Calculated properties

Crystal & Space group & System & Theory & Remark & Result & measured \\
\hline
2H-NbSe$_{2}$ & P6$_{3}$/mmc & - & PBE+D3(BJ) & - & mean atomic volume 20.6 Å³/atom & volume 21.44 Å³/atom (diffraction) \\
GeBi2Sb2Te7 & P3m1 & -2.4% biaxial strain in the (0001) plane & LAK & doubtful: the gap is so narrow that the bands may be inverted & m$_{h}$* (harmonic average over directions) 0.047 m_e & - \\
cadmium selenide CdSe & P3$_{2}$21 & - & DFT-HSE06 & - & theoretical bandgap 1.28 eV & CdSe (phase not stated): band gap 1.74 eV (bulk material) \\
indium selenide In$_{6}$Se$_{7}$ & P2$_{1}$/m & at p = 0.5 GPa & PET-OMat-S (machine-learned potential) & - & mean atomic volume 26.8 Å³/atom & In6Se7 (P21) at ambient pressure: volume 25.55 Å³/atom (diffraction) \\
rhombohedral GeTe & - & - & PET-OMAD-S (machine-learned potential) & - & elastic constant C$_{44}$ 41.10 GPa; Poisson's ratio (Hill) 0.224; polycrystalline longitudinal sound velocity 3.467 km s⁻¹; v$_{t}$ (polycrystal) 2.069 km s⁻¹; Debye temperature from elastic wave velocities 229.8 K & Poisson's ratio 0.27 (resonant ultrasound spectroscopy at room temperature), longitudinal speed of sound 3.3 km/s (polycrystal, resonant ultrasound spectroscopy), transverse speed of sound 1.8 km/s (polycrystal, resonant ultrasound spectroscopy), Debye temperature 166 K (calorimetric, from liquid-helium-range heat capacity) \\
double perovskite Cs$_{2}$F$_{6}$InNa & - & - & DFT-PBEsol & - & arithmetic mean of the Voigt and Reuss shear moduli 20.44 GPa; Hill Young's modulus E$_{H}$ 52.00 GPa; elastic constant C$_{11}$ 63.58 GPa; elastic constant C$_{12}$ 25.14 GPa; elastic constant C$_{44}$ 21.31 GPa & - \\
ordered SnS$_{0.4}$Te$_{0.6}$ & Fmmm & keeping the Pb$_{5}$S$_{2}$Te$_{3}$ lattice & DFT-PBEsol & - & mean distance to the closest neighbouring atom 2.960 angstrom; mean bond length between the Sn site and its 6 nearest neighbours 3.126 angstrom & - \\
C$_{2}$Si & P3m1 & - & DFT-PBE & - & elastic constant C$_{33}$ 667.5 GPa; elastic constant C$_{44}$ 188.7 GPa; Poisson's ratio (Hill) 0.175; H$_{V}$ (empirical estimate) 30.00 GPa; polycrystalline longitudinal sound velocity 12.55 km s⁻¹; v$_{t}$ (polycrystal) 7.877 km s⁻¹ & - \\
ilmenite-type CaO$_{3}$Sn & - & - & DFT-PBE & - & theoretical bandgap 2.94 eV & band gap 4.4 eV (powder, optical absorption) \\
CdZnO2 & P3m1 & -0.5% biaxial strain in the (0001) plane & DFT-PBEsol & - & cell length a 3.363 angstrom; cell length c 5.665 angstrom; density 6.281 g/cm³; mean distance to the closest neighbouring atom 2.016 angstrom; shortest center-to-vertex distance in the Zn coordination polyhedron 1.937 angstrom; distance from Zn to its farthest first-shell neighbor 2.028 angstrom & - \\
LiPS$_{3}$ & C2/m & +1% [010] uniaxial strain & HSE06@PBE & - & theoretical min. direct gap 3.191 eV & - \\
VWO5 & Amm2 & - & DFT-r2SCAN & - & mean atomic volume 12.5 Å³/atom & - \\
Cr2ZrTiN4 & Pmm2 & - & DFT-PBEsol & - & cell length a 3.049 angstrom; b 4.272 angstrom; cell length c 5.870 angstrom; density 6.495 g/cm³; mean distance to the closest neighbouring atom 2.067 angstrom & - \\
Co2ZrSi2 & I4/mmm & - & DFT-PBEsol & - & mean atomic volume 13.2 Å³/atom & - \\
ordered Mg$_{0.5}$Zn$_{0.5}$Cl$_{2}$ & P2/m & keeping the CdZnCl$_{4}$ lattice & HSE06@PBE & - & theoretical min. direct gap 5.344 eV & - \\
BGaN$_{2}$ & P3m1 & - & MACE-MPA-0 (machine-learned potential) & - & heat of formation -0.47 eV/atom & - \\
Ga$_{2}$SeTe$_{3}$Tl$_{2}$ & Fmm2 & - & r2SCAN+rVV10 & - & theoretical min. direct gap 0.587 eV & - \\
zirconium vanadium phosphide ZrVP & Pnma & -1.5% (100) biaxial strain, out-of-plane dimension fixed & DFT-r2SCAN & - & DOS near E$_{F}$ (about ±0.4 eV) 0.444 states/eV per atom; energy difference ΔE with respect to the unstrained lattice 9.733 meV/atom; average in-plane normal stress (+ tensile, − compressive) -6.870 GPa & - \\
MgI2O6 & P3 & +0.8% biaxial strain in the (0001) plane & PET-OMAD-S+D3(BJ) (machine-learned potential) & doubtful: it relaxed to a cell whose proportions differ from the given one's by over 8% & mean atomic volume 12.7 Å³/atom & - \\
wolframite-type FeO$_{4}$W & - & spin-paired calculation & DFT-PBE & - & mean atomic volume 10.2 Å³/atom & FeO4W (P2/c): volume 11.13 Å³/atom (diffraction) \\
RhCu & P-6m2 & - & DFT-PBEsol & - & magnetization M 0.24 Bohr magnetons per atom & - \\
fcc CoH & - & - & DFT-r2SCAN & - & elastic constant C$_{12}$ 140.0 GPa; elastic constant C$_{44}$ 128.2 GPa; highest spin moment of any atom 1.553 Bohr magnetons; Poisson's ratio (Hill) 0.262; polycrystalline longitudinal sound velocity 6.924 km s⁻¹; v$_{t}$ (polycrystal) 3.933 km s⁻¹ & ordered moment 1.3 μB (powder, for Co) \\
La & Im-3m & - & PBE+D3 & doubtful: the cell is unstable against strain in DFT & elastic constant C$_{11}$ -8.62 GPa; elastic constant C$_{12}$ 42.76 GPa; elastic constant C$_{44}$ 4.23 GPa & C44 10 GPa (bcc, bcc phase, stabilised by temperature) \\
zinc platinum oxide ZnPtO$_{3}$ & Cmcm & - & mBJ & - & theoretical bandgap 2.31 eV & - \\